According to DFT-PBEsol, Na4PtPd [R-3m] has a mass per unit volume of 4.235 g/cm^3, an average nearest-neighbor distance of 2.907 Å, a lattice parameter a of 4.781 Å, a unit cell dimension c of 23.38 Å and a d_avg (Na site to first-shell neighbours) of 3.112 Å.
According to DFT-PBE, Pb₂SeTe [R3̄m, #166] has a mass per unit volume of 7.898 g/cm^3, an average nearest-neighbor distance of 3.163 Å, a lattice parameter a of 4.519 Å, a unit cell dimension c of 22.15 Å and a mean Pb-site bond distance (CN = 6) of 3.197 Å.
According to DFT-PBEsol, FeAs [P63/mmc] (remark: not the ground state) has a mass per unit volume of 8.045 g/cm^3, an average nearest-neighbor distance of 2.399 Å, a lattice parameter a of 3.587 Å, a unit cell dimension c of 4.845 Å and a mean As-site bond distance (CN = 6) of 2.399 Å. As measured, FeAs (Pnma) has a density of 7.83 g/cm³ (298 K).
According to rev-vdW-DF2, NiSiF6 [P4/mmm] has a mass per unit volume of 2.836 g/cm^3, an average nearest-neighbor distance of 1.740 Å, a lattice parameter a of 3.652 Å, a unit cell dimension c of 8.813 Å and a mean Ni-site bond distance (CN = 4) of 1.826 Å.
At the DFT-PBEsol level, wurtzite beryllium selenide [P6₃mc, #186] shows a mass per unit volume of 4.320 g/cm^3, an average nearest-neighbor distance of 2.220 Å, a lattice parameter a of 3.618 Å, a unit cell dimension c of 5.968 Å and a mean Be-site bond distance (CN = 4) of 2.223 Å. Measurements on BeSe (zincblende, F-43m) find a density of 4.32 g/cm³ (calculated (X-ray) density).
At the DFT-PBE level, ZrTiS4 [P-4m2] shows a mass per unit volume of 3.779 g/cm^3, an average nearest-neighbor distance of 2.490 Å, a lattice parameter a of 4.320 Å, a unit cell dimension c of 6.295 Å and a mean S-site bond distance (CN = 2) of 2.490 Å.
At the DFT-PBEsol level, Zr₂C (dizirconium carbide) [R3̄m, #166] shows a mass per unit volume of 6.412 g/cm^3, an average nearest-neighbor distance of 2.280 Å, a lattice parameter a of 3.303 Å, a unit cell dimension c of 15.99 Å and a mean Zr-site bond distance (CN = 3) of 2.280 Å.
According to DFT (LDA), Mg5HgTe6 [P3m1] has a mass per unit volume of 4.650 g/cm^3, an average nearest-neighbor distance of 2.757 Å, a lattice parameter a of 4.514 Å and a mean Mg-site bond distance (CN = 4) of 2.757 Å.
According to DFT-PBEsol, VNb₂Hf₂N₅ [I4/mmm, #139] has a mass per unit volume of 10.46 g/cm^3, an average nearest-neighbor distance of 2.121 Å, a lattice parameter a of 3.104 Å, a unit cell dimension c of 21.87 Å and a mean Nb-site bond distance (CN = 6) of 2.195 Å.
According to DFT-PBE, TaWSb₂ [P6̄m2, #187] has a mass per unit volume of 12.22 g/cm^3, an average nearest-neighbor distance of 2.769 Å, a lattice parameter a of 3.575 Å, a unit cell dimension c of 7.469 Å and a mean Ta-site bond distance (CN = 6) of 2.813 Å.
According to DFT-PBEsol, spinel cadmium indate (+0.75% (001) biaxial strain) has a mass per unit volume of 6.941 g/cm^3, an average nearest-neighbor distance of 2.180 Å, a d_min(Cd–first shell) of 2.200 Å, a distance from Cd to its farthest first-shell neighbor of 2.200 Å and a lattice strain perpendicular to the (001) planes of -1.014 %. Experimentally, unstrained CdIn2O4 (spinel, Fd-3m) has a density of 6.92 g/cm³ (powder).
At the DFT-PBE level, rhombohedral sodium hexafluoroarsenate shows a mass per unit volume of 3.154 g/cm^3 and an average nearest-neighbor distance of 1.890 Å.
According to r2SCAN+D3(BJ), TaLuS₂Se₂ [Pm, #6] has a mass per unit volume of 6.780 g/cm^3, an average nearest-neighbor distance of 2.521 Å, a lattice parameter a of 5.946 Å, a length of lattice vector b of 3.667 Å, a unit cell dimension c of 6.494 Å and a conventional unit cell angle β of 90.48 deg.
At the DFT-PBE level, Pt4Ge3 [C2/m] shows a mass per unit volume of 13.45 g/cm^3, an average nearest-neighbor distance of 2.454 Å, a lattice parameter a of 11.49 Å, a length of lattice vector b of 3.776 Å, a unit cell dimension c of 5.753 Å and a conventional unit cell angle β of 98.99 deg.
According to DFT (LDA), AgAlO2 [P3m1] has a mass per unit volume of 5.853 g/cm^3, an average nearest-neighbor distance of 1.852 Å, a lattice parameter a of 3.004 Å, a unit cell dimension c of 6.056 Å and a mean Al-site bond distance (CN = 4) of 1.795 Å.
At the DFT-PBEsol level, HfTaAl3C4 [P-6m2] shows a mass per unit volume of 7.973 g/cm^3, an average nearest-neighbor distance of 2.068 Å, a lattice parameter a of 3.292 Å, a unit cell dimension c of 21.68 Å and a mean Ta-site bond distance (CN = 6) of 2.314 Å.
At the rev-vdW-DF2 level, CrSBr (chromium sulfide bromide) [Pmmn, #59] (ferromagnetic (010) planes stacked antiferromagnetically) shows a mass per unit volume of 4.138 g/cm^3 and an average nearest-neighbor distance of 2.418 Å. Experiment gives CrSBr (Pmmn) a density of 4.148 g/cm³ (single crystal, 100 K, X-ray density, single-crystal X-ray diffraction).
At the DFT-PBE level, GaCd₄Ni₅ [P4/m, #83] shows a mass per unit volume of 9.114 g/cm^3, an average nearest-neighbor distance of 2.581 Å, a lattice parameter a of 7.112 Å, a unit cell dimension c of 2.928 Å and a mean Cd-site bond distance (CN = 14) of 2.895 Å.
At the DFT-PBEsol level, Al₂NbTi [Cmmm, #65] shows a mass per unit volume of 5.032 g/cm^3, an average nearest-neighbor distance of 2.793 Å, a lattice parameter a of 5.587 Å, a length of lattice vector b of 8.180 Å, a unit cell dimension c of 2.812 Å and a mean Nb-site bond distance (CN = 12) of 2.833 Å.
At the DFT-r2SCAN level, L1₁-ordered CuPt shows a mass per unit volume of 15.74 g/cm^3, an average nearest-neighbor distance of 2.650 Å, a lattice parameter a of 2.716 Å, a unit cell dimension c of 12.82 Å and a minimum Pt–neighbor distance d_min of 2.650 Å. Experimentally, it has a = 2.7, c = 12.9 Å (L1_1 (rhombohedral, ordered)). Experimentally, CuPt (rhombohedral mineral, R-3m) has a density of 15.63 g/cm³ (calculated from X-ray cell).
At the DFT-PBE level, LuAlO3 [Cm] shows a mass per unit volume of 6.920 g/cm^3, an average nearest-neighbor distance of 1.929 Å, a lattice parameter a of 11.60 Å, a length of lattice vector b of 3.177 Å, a unit cell dimension c of 7.372 Å and a conventional unit cell angle β of 118.0 deg. Experimentally, LuAlO3 (perovskite, Pnma) has a density of 8.34 g/cm³ (single crystal).
According to rVV10, MgGe₂WO₅ [P3m1, #156] has a mass per unit volume of 5.524 g/cm^3, an average nearest-neighbor distance of 2.015 Å, a lattice parameter a of 3.126 Å, a unit cell dimension c of 15.40 Å and a mean W-site bond distance (CN = 6) of 2.105 Å.
At the rev-vdW-DF2 level, SbB5N6 [Cm] shows a mass per unit volume of 3.166 g/cm^3, an average nearest-neighbor distance of 1.507 Å, a lattice parameter a of 4.475 Å, a length of lattice vector b of 7.756 Å, a unit cell dimension c of 8.014 Å and a conventional unit cell angle β of 101.5 deg.
According to PBE+D3(BJ), NbBiCl [R3m] has a mass per unit volume of 7.993 g/cm^3, an average nearest-neighbor distance of 2.698 Å, a lattice parameter a of 3.229 Å, a unit cell dimension c of 23.28 Å and a mean Bi-site bond distance (CN = 3) of 3.074 Å.
According to DFT-PBEsol, CoCu [P-6m2] has a mass per unit volume of 9.344 g/cm^3, an average nearest-neighbor distance of 2.457 Å, a lattice parameter a of 2.457 Å, a unit cell dimension c of 4.163 Å and a mean Cu-site bond distance (CN = 12) of 2.488 Å.
According to DFT-PBEsol, MgBaLi₂P₂O₈ [P3̄m1, #164] has a mass per unit volume of 3.671 g/cm^3, an average nearest-neighbor distance of 1.713 Å, a lattice parameter a of 5.301 Å, a unit cell dimension c of 6.793 Å and a d_avg (Li site to first-shell neighbours) of 1.903 Å.
According to DFT-PBEsol, BaTiO₃ (barium titanate) [Amm2, #38] has a mass per unit volume of 6.057 g/cm^3, an average nearest-neighbor distance of 2.067 Å, a lattice parameter a of 3.956 Å, a length of lattice vector b of 5.674 Å, a unit cell dimension c of 5.696 Å and a minimum Ti–neighbor distance d_min of 1.864 Å. Measurements on it find a = 3.983, b = 5.675, c = 5.692 Å (neutron diffraction, on the paper's own axes). Measurements on BaTiO3 (tetragonal perovskite, P4mm) find a density of 6.016 g/cm³ (ceramic, X-ray (theoretical) density from measured unit cell volume, X-ray diffraction).
According to DFT-PBE, D022 Ni₃Ta [I4/mmm, #139] has a mass per unit volume of 11.96 g/cm^3, an average nearest-neighbor distance of 2.571 Å, a lattice parameter a of 3.636 Å, a unit cell dimension c of 7.499 Å and a mean Ni-site bond distance (CN = 12) of 2.598 Å. In the lab, it shows a = 3.627, c = 7.455 Å (D022).
At the DFT-PBEsol level, AlGa₂N₃ [P6₃mc, #186] shows a mass per unit volume of 5.213 g/cm^3, an average nearest-neighbor distance of 1.919 Å, a lattice parameter a of 3.158 Å and a unit cell dimension c of 15.38 Å.
At the DFT-PBEsol level, RuO₂ (ruthenium dioxide) [Fm3̄m, #225] shows a mass per unit volume of 8.136 g/cm^3, an average nearest-neighbor distance of 2.066 Å, a lattice parameter a of 4.772 Å and a minimum Ru–neighbor distance d_min of 2.066 Å. As measured, RuO2 (tetragonal, P42/mnm) has a density of 7.05 g/cm³ (298 K).
According to DFT-PBE, fluorite-type scandium dihydride [Fm3̄m, #225] has a mass per unit volume of 2.860 g/cm^3, an average nearest-neighbor distance of 2.069 Å, a lattice parameter a of 4.778 Å and a mean Sc-site bond distance (CN = 8) of 2.069 Å. In the lab, ScH2 (Fm-3m) shows a density of 2.851 g/cm³ (X-ray) and a = 4.783 Å (fluorite type).
According to DFT-PBEsol, CuRuWTi [P4mm, #99] has a mass per unit volume of 11.78 g/cm^3, an average nearest-neighbor distance of 2.584 Å, a lattice parameter a of 3.112 Å, a unit cell dimension c of 5.768 Å and a mean Ru-site bond distance (CN = 14) of 2.789 Å.